Crystal & Symmetry & Theory & Calculated smallest direct gap [eV] & observed \\
\hline
beta′-MoO3 & P21/c & HSE06 & 2.829 & MoO3 (orthorhombic alpha-MoO3, Pnma): smallest direct gap 3.2 eV (nanostructure, diffuse reflectance spectroscopy) \\